| formula | space group | system | functional | remark | calculated band gap by G0W0 [eV] | experiment |
|---|---|---|---|---|---|---|
| CaSnSiO5 | C2/c | - | G0W0@r2SCAN | - | 6.34 | - |
| H10B2N2 | Pc | - | G0W0@r2SCAN | - | 9.67 | - |
| SrAu2Se2 | I4_1/amd | against: water | G0W0@r2SCAN | - | 2.81 | - |
| RbK2TbV2O8 | P-3m1 | - | G0W0@r2SCAN | 4f levels left out | 6.02 | - |
| Ag2CdSiTe2S2 | C2 | - | G0W0@r2SCAN | - | 1.75 | - |
| Zn3Ta2O8 | C2/c | - | G0W0@r2SCAN | - | 5.89 | band gap = 4.5 eV (powder, UV-Vis diffuse reflectance) |
| Ca3Ga3N5 | P-1 | - | G0W0@r2SCAN | - | 3.19 | - |
| Sr6YSc(BO3)6 | R-3 | - | G0W0@r2SCAN | - | 8.06 | - |